DFT results

Formula & Space group & System & Method & Remark & Result & measured \\
\hline
Se$_{5}$TeTi$_{3}$ & P3m1 & in the Hf$_{3}$Se$_{5}$Te lattice & LDA & doubtful & density of states within about 0.2 eV of the Fermi level 0.271 states/eV per atom & - \\
Cr$_{3}$MoO$_{8}$ & P2/m & under uniaxial strain of -2.4% in the [001] direction & PBEsol & - & lattice constant a 4.579 Å; lattice constant b 2.888 Å; lattice constant c 8.807 Å; density 5.418 g/cm³; mean distance to the nearest neighbour 1.887 Å; shortest distance from Mo to its first shell of neighbours 1.896 Å & - \\
FeS & P4/nmm & - & r²SCAN+rVV10 & - & density of states within about 0.2 eV of the Fermi level 0.478 states/eV per atom; mean Fermi velocity 3.390 10⁵ m/s & - \\
Ga8Se5S3 & Pm & - & HSE06@PBE & - & calculated band gap 1.9 eV & - \\
Co$_{5}$Fe$_{2}$ & I4/mmm & biaxial ε$_{∥}$ = -1.5%, (001) plane & r2SCAN & - & net magnetic moment 2.1 μB per atom & - \\
O$_{4}$Pd$_{3}$Zn & Pm-3n & - & PBE & - & lowest optical phonon at the zone centre (negative if imaginary) -272.3 cm⁻¹ & - \\
HfMoN$_{2}$ & P-6m2 & under 10 GPa pressure & PBEsol & - & calculated band gap 0.0 eV & - \\
TiNi2Al & Fm-3m & - & PW91 & - & volume 13 Å³ per atom & - \\
zinc-blende Si$_{0.5}$Ge$_{0.5}$ & - & - & PBEsol & - & volume 21 Å³ per atom & - \\
Sr2OI2 & Ibam & -0.5% biaxial strain in the (100) plane & PBE & - & lattice constant a 7.819 Å; lattice constant b 12.97 Å; lattice constant c 6.510 Å; density 4.476 g/cm³; mean distance to the nearest neighbour 2.798 Å; shortest distance from Sr to its first shell of neighbours 2.394 Å & Sr2OI2 (Ibam): a = 7.412 Å (X-ray diffraction, on the paper's own axes) \\
GaP & P-6m2 & - & SCAN & doubtful: it includes the strain energy of another functional's geometry & energy relative to the zinc blende structure 618.5 meV/atom & - \\
BiCaI & Fmmm & under 6 GPa pressure & PBE & - & lattice constant a 6.603 Å; lattice constant b 9.460 Å; lattice constant c 11.34 Å; density 7.051 g/cm³; mean distance to the nearest neighbour 3.069 Å; shortest distance from Bi to its first shell of neighbours 3.088 Å & - \\
B2 CuPd & Pm-3m & - & PBEsol & doubtful: the average over energy may be far from the value at the Fermi level itself, and can even change the other way & density of states within about 0.2 eV of the Fermi level 1.006 states/eV per atom & - \\
Ti2CN & R-3m & +3% biaxial strain in the (0001) plane & PBEsol & - & density of states within about 0.2 eV of the Fermi level 0.327 states/eV per atom; mean Fermi velocity 5.871 10⁵ m/s; energy relative to the unstrained cell 30.87 meV/atom; mean in-plane stress, positive in tension 16.69 GPa & - \\
CdHgS$_{4}$Zn$_{2}$ & P3m1 & biaxial ε$_{∥}$ = -1%, (10-10) plane & PBEsol & - & volume 22 Å³ per atom & - \\
zinc-blende AsGa & F-43m & under uniaxial strain of -3% in the [001] direction & MS2 & - & energy relative to the unstrained cell 5.155 meV/atom; uniaxial stress, positive in tension -2.312 GPa & - \\